| crystal | space group | case | theory | remark | result | experimental value |
|---|---|---|---|---|---|---|
| TiO2 | C2/c | - | PBE | - | volume 16.4 Å³ per atom | TiO2 (P42/mnm): volume 10.38 Å³/atom (diffraction) |
| GeTeSe4 | Cmmm | at 1.5 GPa | PBEsol | - | lattice constant a 8.820 Å; lattice constant b 9.046 Å; lattice constant c 3.858 Å; density 5.569 g/cm³; mean distance to the nearest neighbour 2.587 Å; shortest distance from Ge to its first shell of neighbours 2.538 Å | - |
| In3PAs2 | P3m1 | +2% uniaxial strain along [0001] | GFN1-xTB (tight binding) | - | energy relative to the unstrained cell 2.223 meV/atom; uniaxial stress, positive in tension 1.330 GPa | - |
| BiSe3 | P4/mmm | - | PBEsol | doubtful | density of states within about 0.2 eV of the Fermi level 0.631 states/eV per atom; mean Fermi velocity 9.006 10⁵ m/s | - |
| Rb2NiF6 (rubidium nickel fluoride) | Fm-3m | +2% biaxial strain in the (001) plane | HSE06 | - | calculated band gap 4.38 eV | - |
| GeSi3 | R3m | - | PBEsol | - | electron effective mass 0.26 electron masses | - |
| MgCu2SnS4 (magnesium copper tin sulfide) | I-4 | - | HSEsol | - | calculated smallest direct gap 1.433 eV | MgCu2SnS4 (I-4): band gap 1.55 eV (film, optical absorption) |
| CuAu-type GaInP2 | - | +1.6% biaxial strain in the (001) plane | PBEsol | doubtful | mean electronic relative permittivity 11.62 | - |